First-principles data

| formula | space group | case | method | remark | result | measured |
|---|---|---|---|---|---|---|
| CoAl5 | I4/mcm | - | r²SCAN+rVV10 | - | electronic density of states near the Fermi level (within about 0.4 eV) 0.289 states/eV per atom | - |
| CrAu$_4$ | C2/m | biaxially strained by +3% in the (001) plane | vdW-DF-C09 | - | electronic density of states near the Fermi level (within about 0.4 eV) 0.456 states/eV per atom; largest local spin magnetic moment μ$_{spin}$ 3.574 μ_B | unstrained CrAu4 (Au4X structure, I4/m): ordered moment = 3.2 μB (for Cr, literature magnetic measurement) |
| Ba2CrNbS5O | I4mm | - | LAK | not the ground state | electronic density of states near the Fermi level (within about 0.4 eV) 0.138 states/eV per atom; spin polarization P close to the Fermi level 4.14 %; largest local spin magnetic moment μ$_{spin}$ 2.921 μ_B | - |
| AlRh$_2$Ni | P4/mmm | - | HISS | doubtful: a missing or small moment may come from starting with too little spin, or none | electronic density of states near the Fermi level (within about 0.4 eV) 0.484 states/eV per atom; highest zone-center phonon frequency of the computed cell 358.6 cm^-1 | - |
| ordered ScZrSi$_{0.5}$Ge$_{1.5}$As$_2$ | Fmm2 | - | DFT (PBEsol) | - | electronic density of states near the Fermi level (within about 0.4 eV) 0.512 states/eV per atom; highest zone-center phonon frequency of the computed cell 278.0 cm^-1; ΔE$_{mix}$ vs. P4mm ScZrGe$_2$As$_2$ and P4mm ScZrSi$_2$As$_2$ 2.807 meV per atom | - |
| YLu$_3$Zn$_2$In$_2$ | P$\bar{4}$m2 | - | DFT (PBEsol) | - | electronic density of states near the Fermi level (within about 0.4 eV) 0.641 states/eV per atom; G$_H$ 35.23 GPa; isotropic Young's modulus in the Voigt–Reuss–Hill (VRH) scheme 90.64 GPa; highest zone-center phonon frequency of the computed cell 179.2 cm^-1; ΔE$_{mix}$ vs. Fm$\bar{3}$m Y$_2$ZnIn and Fm$\bar{3}$m Lu$_2$ZnIn 1.325 meV per atom; Poisson's ratio (Hill) 0.286 | - |
| germanium selenide | Cmc2$_1$ | - | HSE06+D3(BJ) | - | electronic density of states near the Fermi level (within about 0.4 eV) 0.035 states/eV per atom | - |
| monoclinic W2Nb2Te5Se3 | Pm, No. 6 | - | HSE06 hybrid DFT | - | electronic density of states near the Fermi level (within about 0.4 eV) 0.355 states/eV per atom | - |
| ordered Cu$_3$Se$_{0.5}$S$_{1.5}$ | R3 | - | DFT (PBEsol) | - | electronic density of states near the Fermi level (within about 0.4 eV) 0.695 states/eV per atom; G$_H$ 22.29 GPa; isotropic Young's modulus in the Voigt–Reuss–Hill (VRH) scheme 61.83 GPa; highest zone-center phonon frequency of the computed cell 306.1 cm^-1; ΔE$_{mix}$ vs. R32 Cu$_3$S$_2$ and R32 Cu$_3$Se$_2$ 3.244 meV per atom; Poisson's ratio (Hill) 0.387 | - |
| Zr$_2$ZnN | C2/m | - | HSE06 hybrid DFT | - | electronic density of states near the Fermi level (within about 0.4 eV) 0.363 states/eV per atom; highest zone-center phonon frequency of the computed cell 529.6 cm^-1 | - |
| HfZr$_2$Ti$_6$CN$_2$ | Cm | - | DFT (PBEsol) | - | electronic density of states near the Fermi level (within about 0.4 eV) 0.694 states/eV per atom; G$_H$ 86.13 GPa; isotropic Young's modulus in the Voigt–Reuss–Hill (VRH) scheme 215.9 GPa; highest zone-center phonon frequency of the computed cell 678.8 cm^-1; ΔE$_{mix}$ vs. C2/m Zr$_3$Ti$_6$CN$_2$ and C2/m Hf$_3$Ti$_6$CN$_2$ -0.752 meV per atom; Poisson's ratio (Hill) 0.253 | - |
| TaSn | I4/mmm | - | r²SCAN+SOC | - | electronic density of states near the Fermi level (within about 0.4 eV) 0.614 states/eV per atom | - |
| ordered Hf$_{0.5}$Zr$_{0.5}$V$_5$ | C2/m | - | r2SCAN meta-GGA | - | electronic density of states near the Fermi level (within about 0.4 eV) 1.565 states/eV per atom | - |
| RuRh | P4/mmm | - | mBEEF | - | electronic density of states near the Fermi level (within about 0.4 eV) 0.991 states/eV per atom | - |
| Sc$_2$HfIr$_3$ | P2/m | - | SG4 | - | electronic density of states near the Fermi level (within about 0.4 eV) 0.408 states/eV per atom | - |
| Sc$_6$Co$_2$NiPt$_3$ | I4mm | - | HISS | - | electronic density of states near the Fermi level (within about 0.4 eV) 0.357 states/eV per atom; spin polarization P close to the Fermi level 30.04 %; largest local spin magnetic moment μ$_{spin}$ 1.689 μ_B | - |